[r²SCAN shifted to the HSE06 gap] tetragonal SrEuCl2F2 in No. 99: refractive index at long wavelengths = 1.70, electronic permittivity = 2.90, refractive index at 589 nm = 1.73, birefringence at long wavelengths = 0.027, birefringence at 589 nm = 0.032, Abbe number = 38
[r²SCAN shifted to the HSE06 gap] trigonal AcScTeO6 in No. 149: refractive index at long wavelengths = 1.86, electronic permittivity = 3.46, refractive index at 589 nm = 1.89, birefringence at long wavelengths = 0.043, birefringence at 589 nm = 0.047, Abbe number = 45
[r²SCAN+rVV10 shifted to the HSE06 gap] monoclinic LiTl2GaI4 in No. 10: refractive index at long wavelengths = 2.46, electronic permittivity = 6.05, refractive index at 589 nm = 2.73, birefringence at long wavelengths = 0.074, birefringence at 589 nm = 0.063, onset of direct absorption at 1 per μm = 2.27 eV
[r²SCAN shifted to the HSE06 gap] orthorhombic NaIO2F2 in No. 63: refractive index at long wavelengths = 1.69, electronic permittivity = 2.85, refractive index at 589 nm = 1.72, birefringence at long wavelengths = 0.212, birefringence at 589 nm = 0.231, Abbe number = 36
[r²SCAN shifted to the HSE06 gap] monoclinic Cs2SiH4F2 in No. 12: refractive index at long wavelengths = 1.65, electronic permittivity = 2.73, refractive index at 589 nm = 1.68, birefringence at long wavelengths = 0.085, birefringence at 589 nm = 0.098, Abbe number = 37
[r²SCAN shifted to the HSE06 gap] orthorhombic Cs3LiP2O7 in No. 20: refractive index at long wavelengths = 1.61, electronic permittivity = 2.60, refractive index at 589 nm = 1.62, birefringence at long wavelengths = 0.010, birefringence at 589 nm = 0.010, Abbe number = 70
[r²SCAN shifted to the HSE06 gap] KBiTeO6 in P312: refractive index at long wavelengths = 1.85, electronic permittivity = 3.43, refractive index at 589 nm = 1.91, birefringence at long wavelengths = 0.119, birefringence at 589 nm = 0.138, Abbe number = 18
[r²SCAN+rVV10 shifted to the HSE06 gap] C18H18GeSn in P-1: refractive index at long wavelengths = 1.82, electronic permittivity = 3.30, refractive index at 589 nm = 1.87, birefringence at long wavelengths = 0.134, birefringence at 589 nm = 0.148, Abbe number = 23
[r²SCAN+U shifted to the HSE06 gap] wurtzite MnO in P63mc: refractive index at long wavelengths = 2.00, electronic permittivity = 3.99, refractive index at 589 nm = 2.12, birefringence at long wavelengths = 0.004, birefringence at 589 nm = 0.068, onset of direct absorption at 1 per μm = 2.09 eV [lab value: MnO (Fm-3m): electronic permittivity = 4.95 (experimental column of Table I); MnO (manganosite, Fm-3m): refractive index = 2.16 (at 589 nm)]
[r²SCAN+rVV10 shifted to the HSE06 gap] tetragonal SrSnF4 in No. 129: refractive index at long wavelengths = 1.76, electronic permittivity = 3.11, refractive index at 589 nm = 1.81, birefringence at long wavelengths = 0.088, birefringence at 589 nm = 0.113, Abbe number = 21
[r²SCAN+rVV10 shifted to the HSE06 gap] triclinic C12H12Cl2CoN2 in No. 2: refractive index at long wavelengths = 1.71, electronic permittivity = 2.92, refractive index at 589 nm = 1.74, birefringence at long wavelengths = 0.172, birefringence at 589 nm = 0.183, Abbe number = 35
[r²SCAN+rVV10 shifted to the HSE06 gap] tetragonal BaSi2As2 in No. 105: refractive index at long wavelengths = 3.28, electronic permittivity = 10.8, refractive index at 589 nm = 4.05, birefringence at long wavelengths = 0.254, birefringence at 589 nm = 0.518, onset of direct absorption at 1 per μm = 1.84 eV
[r²SCAN+U shifted to the HSE06 gap] monoclinic BaFeF5 in No. 15: refractive index at long wavelengths = 1.55, electronic permittivity = 2.39, refractive index at 589 nm = 1.56, birefringence at long wavelengths = 0.016, birefringence at 589 nm = 0.019, Abbe number = 50
[r²SCAN+rVV10 shifted to the HSE06 gap] CsAgSnBr6 in P312: refractive index at long wavelengths = 1.81, electronic permittivity = 3.29, refractive index at 589 nm = 1.87, birefringence at long wavelengths = 0.022, birefringence at 589 nm = 0.031, onset of direct absorption at 1 per μm = 2.57 eV
[r²SCAN shifted to the HSE06 gap] monoclinic YOF in No. 14: refractive index at long wavelengths = 1.73, electronic permittivity = 2.98, refractive index at 589 nm = 1.74, birefringence at long wavelengths = 0.062, birefringence at 589 nm = 0.066, Abbe number = 58 [lab value: YOF (orthorhombic): refractive index = 1.76 (at 589 nm)]
[r²SCAN+U shifted to the HSE06 gap] NaNiAsO4 in R-3: refractive index at long wavelengths = 1.70, electronic permittivity = 2.91, refractive index at 589 nm = 1.73, birefringence at long wavelengths = 0.019, birefringence at 589 nm = 0.021, Abbe number = 40